formula; space group; case; functional; remark; result; experiment
Hf₃TiO₂; C2/m; -; HSE; -; density of states within about 0.4 eV of the Fermi level 0.258 states/eV per atom; -
Au₂CuSn₄; C2/m; (010) plane strained biaxially by +4.5%; r²SCAN; -; volume 23.4 Å³/atom; -
Hf₅MoNi₄; P4/mmm; -; HSE; -; formation energy -0.28 eV/atom; -
silver antimony sulfide; Pnma; (010) plane strained biaxially by +1%; r²SCAN; -; volume 24.1 Å³/atom; unstrained AgSbS2 (C2/c): volume 23.17 Å³/atom (diffraction)
RuNi₇Ge₄; P3̄m1; -; GGA-PBEsol; -; density of states within about 0.4 eV of the Fermi level 0.581 states/eV per atom; -
C₂₈H₂₄N₂O₄Se₄; P1̄; -; rVV10; doubtful; mean electron effective mass 2.00 m_e; -
KLaBr₄; P4/mmm; -; GGA-PBEsol; -; bulk modulus 26 GPa; -
Mg2Cd2SSe2Te; Amm2; -; HSE; -; "calculated smallest direct gap 1.960 eV; hole mass (harmonic mean over directions) 0.408 m_e"; -
ZrV2C2; Immm; on the lattice of ZrNb2C2; rev-vdW-DF2; -; calculated band gap 0.00 eV; -
CrPt₆Bi; P4/mmm; -; GGA-PBEsol; -; volume 15.9 Å³/atom; -
K₂Pd₂CoS₄; Fmmm; spins antiparallel between neighbouring (010) planes; r²SCAN; -; largest spin moment on one atom 1.093 μB; -
Ti₅As₃; P6₃/mcm; -; SevenNet-0 (machine-learned potential); -; volume 16.0 Å³/atom; -